With RPBE, we obtain for lithium metathioborate [I-42d, tetragonal] a computed E_g (direct) of 2.731 eV.

Calculations on LuFe2O4 [C2/m, monoclinic] (-2% biaxial strain in the (001) plane) with GGA-PBE (remark: doubtful) yield a DOS within ~0.4 eV of E_F of 0.521 states/eV per atom.

With GGA-PBE, we obtain for NbMoCo6 [P-6m2, hexagonal] a spin polarisation near the Fermi level of 4.64 % and a maximum local spin moment of 0.437 μB.

Calculations on K4SnS4 [P-43m, cubic] (+1.5% biaxial strain in the (001) plane) with RPBE (remark: doubtful) yield a hole effective mass (harmonic mean over directions) of 6.263 m_0.

Calculations on NaLiTa2O6 [R3, rhombohedral] with GGA-PBE yield a mass per unit volume of 6.931 g/cm³, a ⟨d_NN⟩ of 2.001 Å, a length of lattice vector a of 5.398 Å and a ⟨d_NN⟩ (Ta site, 3-fold coordination) of 1.932 Å.

Calculations on Zn2HfSnO6 [R3, rhombohedral] with LDA yield an average electron effective mass of 0.29 m_0.

With GGA-PBEsol, we obtain for IrCo2 [P-3m1] (+2.4% uniaxial strain along [0001]) (remark: not the ground state) a computed energy band gap of 0.0 eV.

Calculations on Ta2Nb3C5 [R-3m, rhombohedral] with rev-vdW-DF2 yield a DOS within ~0.2 eV of E_F of 0.373 states/eV per atom.

Calculations on ZrPt3Si3Ge [Pm, monoclinic] (+2% biaxial strain in the (001) plane) with LAK yield a DOS within ~0.2 eV of E_F of 0.348 states/eV per atom.

Calculations on BaZn4Si3 [P4/mmm] with r2SCAN+rVV10 (remark: without LO-TO splitting) yield an ω_max(Γ) of 355 cm⁻¹.

With GGA-PBEsol, we obtain for diamond cubic silicon an atomic volume of 20 Å3/atom. Experimentally, it has a volume of 20.02 Å³/atom (diffraction).

Calculations on scandium pyrogermanate [Fd-3m, cubic] (-0.8% biaxial strain in the (111) plane) with GGA-PBEsol yield an atomic volume of 10 Å3/atom.

With PET-OMAD-S (machine-learned potential), we obtain for Cd2SeTe [P3m1, trigonal] (-2% uniaxial strain along [1-100]) a strain energy per atom of 1.409 meV atom⁻¹ and a tension-positive uniaxial stress of -0.723 GPa.

Calculations on PdCd3 [Pm-3m] with PET-OMAD-S (machine-learned potential) (remark: without LO-TO splitting) yield an ω_max(Γ) of 175 cm⁻¹.

Calculations on WMo3Ag2Pt2 [Pmm2, orthorhombic] with AM05 yield a DOS within ~0.2 eV of E_F of 0.556 states/eV per atom.

Calculations on AlGa3P4 [P-43m, cubic] (+1.2% biaxial strain in the (001) plane) with r²SCAN yield an average electron effective mass of 0.31 m_0.